Simulation summary

| Compound | Space group | Method | Result | measured |
|---|---|---|---|---|
| trigonal SbI3 | - | r2SCAN+D4 | unit-cell edge length a 7.476 Å; c lattice constant 20.947 Å | a = 7.466, c = 20.89 Å (BiI3 type, rhombohedral, hexagonal axes) |
| downeyite (SeO2) | - | optB88-vdW | unit-cell edge length a 8.345 Å; c lattice constant 5.150 Å | a = 8.35, c = 5.05 Å (tetragonal) |
| γ-Ag2WO4 | Fd-3m | optB86b-vdW | unit-cell edge length a 9.356 Å | a = 9.35 Å (powder) |
| TiAu2 | I4/mmm | vdW-DF2 | unit-cell edge length a 3.573 Å; c lattice constant 8.918 Å | a = 3.419, c = 8.514 Å (C11b) |